CrVO4-type InPO4 (No. 63); PBE; volume: 12.7 Å³ per atom [measured: volume = 11.75 Å³/atom (diffraction)]
triclinic As4O4Cl12 (No. 2); r²SCAN+D4; volume: 23.4 Å³ per atom
CrZrF6 (I4/mmm); r²SCAN+rVV10; volume: 17.2 Å³ per atom
Cs2SF6 (Pc); r²SCAN; volume: 21.4 Å³ per atom
trigonal Th2CO2 (No. 164); r²SCAN; volume: 16.7 Å³ per atom
Cs2NaGdF6 (Fm-3m); PBE; volume: 19.9 Å³ per atom
cubic Hf3Ta3Rh8B6 (No. 221), NSP calculation; r²SCAN; volume: 15.3 Å³ per atom
Na5Fe3O8 (P2/m); r²SCAN+U; volume: 10.7 Å³ per atom
tetragonal MgCdBe2Te4 (No. 82); r²SCAN; volume: 27.9 Å³ per atom
cubic Pb2NiMoO6 (No. 225); r²SCAN+rVV10; volume: 12.3 Å³ per atom
rhombohedral BaNi3V2O8(OH)2 (No. 166); r²SCAN+U; volume: 11.6 Å³ per atom [measured: BaNi3V2O8(OH)2 (C2/m): volume = 11.60 Å³/atom (293 K, diffraction)]
MnH2BO3(OH) (P21); PBE; volume: 10.7 Å³ per atom
orthorhombic La2RhSn4 (No. 38); r²SCAN; volume: 27.1 Å³ per atom
tetragonal U3BC3 (No. 129); PBE; volume: 13.6 Å³ per atom
RbAg3Te2 (P-1); r²SCAN+rVV10; volume: 28.1 Å³ per atom [measured: RbAg3Te2 (C2/m): volume = 28.47 Å³/atom (diffraction)]
monoclinic K2LiCoF6 (No. 12); r²SCAN+U; volume: 13.0 Å³ per atom
tetragonal Ra2FeO4 (No. 139); r²SCAN; volume: 16.0 Å³ per atom
trigonal CuScS2 (No. 156); r²SCAN+D4; volume: 17.9 Å³ per atom [measured: volume = 18.40 Å³/atom (diffraction)]
trigonal TlTa2Se4 (No. 156); vdW-DF-cx; volume: 22.8 Å³ per atom
K3OCl (R-3); r²SCAN; volume: 29.3 Å³ per atom
rhombohedral Fe9Ge3O16 (No. 160); r²SCAN; volume: 10.4 Å³ per atom
orthorhombic NaMnPd2O6 (No. 63); r²SCAN+U; volume: 13.4 Å³ per atom
SnS2 (Fd-3m); r²SCAN; volume: 23.7 Å³ per atom
rhombohedral RbPaSe3 (No. 166); r²SCAN+rVV10; volume: 34.7 Å³ per atom
monoclinic DyB3O6 (No. 5); r²SCAN+rVV10; volume: 11.0 Å³ per atom
hexagonal CsNdTe2 (No. 194); PBE; volume: 42.3 Å³ per atom [measured: CsNdTe2 (R-3m): volume = 40.78 Å³/atom (diffraction)]
Ti3O4 (I41/a); r²SCAN+U; volume: 11.8 Å³ per atom
tetragonal Mo2O5 (No. 141); r²SCAN; volume: 12.8 Å³ per atom
rhombohedral ScWO3 (No. 161); r²SCAN+U; volume: 11.9 Å³ per atom
monoclinic KLi2(OH)3 (No. 11); r²SCAN+rVV10; volume: 9.2 Å³ per atom
hexagonal Ho6Ir2Cd (No. 174); r²SCAN; volume: 25.5 Å³ per atom
Pb2BiO2(PO4) (Cmc21); r²SCAN; volume: 15.8 Å³ per atom